Compound; Symmetry; System; Theory; Remark; Result; measured
lithium strontium aluminum telluride Li₃SrAlTe₄; P-43m; +1% isotropic strain within the (001) plane; PBE; -; "m_h* (harmonic average over directions) 0.820 m0; strain energy per atom 0.751 meV per atom; direction-averaged in-plane stress σ_ip (positive for tension) 0.462 GPa"; -
InGa3Al2P2As4; P1; P1 order with 36% unlike pairs; GFN1-xTB (tight binding); -; E − E(P1 order, 50% unlike pairs) 2.945 meV per atom; -
GeGaSb3Te7; P3m1; -; PBE; -; D(E) averaged from about 0.4 eV below to about 0.4 eV above E_F 0.273 states/eV per atom; -
27R-SiC; -; -; AM05; -; m_h* (harmonic average over directions) 0.621 m0; SiC (6H, P63mc): hole mass 1 m_e
TlBiSe2; R-3m; -; PBE; doubtful: the gap is so narrow that the bands may be inverted; m_h* (harmonic average over directions) 0.131 m0; -
Ti₂N₂O; Cmc2₁; -; LDA; doubtful: it includes the strain energy of another functional's geometry; formation enthalpy -2.0 eV atom⁻¹; -
indium gallium aluminum nitride In₂Ga₃AlN₆; Cm; -; PBEsol; -; cell volume per atom 12 Å^3/atom; -
Sr3Ru2S7; C2/m; -; optB88-vdW; doubtful: it includes the strain energy of another functional's geometry; formation enthalpy -1.3 eV atom⁻¹; -
Zn₂Na₂CSe; P4mm; +2.4% axial strain along [001] at fixed cross-section; PBEsol; -; conduction-band effective mass 0.12 m0; -
Te2V2O9; Fdd2; -; PBE+U; -; formation enthalpy -1.9 eV atom⁻¹; -
ordered Ge₀.₅Sn₀.₅S; P4mm; -; rev-vdW-DF2; -; minimum optical phonon frequency ω_min at the Γ point (imaginary modes negative) -66.47 1/cm; -
Ho₃Mn₄Sn₄ intermetallic; Immm; -; PBE; -; cell volume per atom 22 Å^3/atom; -
ordered PbHf₀.₅Ti₀.₅O₃; P4/mmm; -; SevenNet-l3i5 (machine-learned potential); -; formation enthalpy -2.4 eV atom⁻¹; -
Ge₈Si₇C; Cm; ε_[001] = -0.8%, uniaxial; LDA; -; cell volume per atom 19 Å^3/atom; -
yttrium niobium oxide YNbO₄; P2₁; -; PBEsol; -; m_h* (harmonic average over directions) 1.749 m0; -
Heusler NaLi₂Sb; -; -; PBEsol; -; formation enthalpy -0.6 eV atom⁻¹; -
Al2NP; P3m1; +2.4% uniaxial strain along [1-100]; PBE; doubtful: the k-mesh, or the interpolation on it, may be too coarse; minimum optical phonon frequency ω_min at the Γ point (imaginary modes negative) 146.2 1/cm; -
B27-TiB; -; +1% isotropic strain within the (001) plane; PET-MAD-S 1.6 (machine-learned potential); -; "strain energy per atom 2.723 meV per atom; direction-averaged in-plane stress σ_ip (positive for tension) 4.038 GPa"; -
RuPt2Ni; P4/mmm; -2.4% uniaxial strain along [110]; PBEsol; -; "D(E) averaged from about 0.2 eV below to about 0.2 eV above E_F 1.487 states/eV per atom; strain energy per atom 11.31 meV per atom; applied uniaxial stress (σ > 0 for tension) -11.41 GPa"; -
In2AuAlSb4; P-4m2; -; MACE-MPA-0 (machine-learned potential); -; bulk elastic modulus 45 GPa; -
lonsdaleite (C); -; -; PBEsol; -; cell volume per atom 6 Å^3/atom; volume 5.66 Å³/atom (diffraction)
WMoSTe3; P3m1; +3.6% shear strain between [11-20] and [0001]; GW (G0W0@PBE); -; calculated band gap E_g 0.8 eV; -
MoNaSO; R3m; under biaxial strain of +2% in the (0001) plane, other dimensions fixed; PW91; -; "D(E) averaged from about 0.2 eV below to about 0.2 eV above E_F 0.455 states/eV per atom; average Fermi velocity 4.270 10⁵ m/s"; -
TlAg3Se2; C2/m; -; PET-OMAD-S (machine-learned potential); -; cell volume per atom 23 Å^3/atom; -
Ag₂CuTeS₃I; Cm; -; SevenNet-0+D3(BJ) (machine-learned potential); -; formation enthalpy -0.2 eV atom⁻¹; -
MgGeO₂; P4mm; under 3 GPa; PBE; -; calculated band gap E_g 1.4 eV; -
orthorhombic perovskite ZrSrO₃; Pnma; +1.5% axial strain along [010] at fixed cross-section; HSEsol; -; calculated band gap E_g 5.2 eV; -
Cs2SiF6; Fm-3m; -; PBEsol; -; "minimum optical phonon frequency ω_min at the Γ point (imaginary modes negative) 61.16 1/cm; orientationally averaged electronic relative permittivity ε_r,∞ 2.053; static refractive index n(0) averaged over directions 1.433; refractive index difference n_e − n_o 0.000"; refractive index 1.38 (at 589.3 nm)
TaSi₄Ge₅; Cm; -; PET-OMat-S (machine-learned potential); -; cell volume per atom 23 Å^3/atom; -
lutetium fluoride LuF₃; Pm-3m; -; PET-OMat-S (machine-learned potential); -; cell volume per atom 19 Å^3/atom; -
SiGe₂N₄; P2₁/m; +1.5% isotropic strain within the (001) plane; r²SCAN; -; cell volume per atom 12 Å^3/atom; -
Zr₂As₂S; P6₃/mmc; -; PBE; -; m_h* (harmonic average over directions) 0.317 m0; -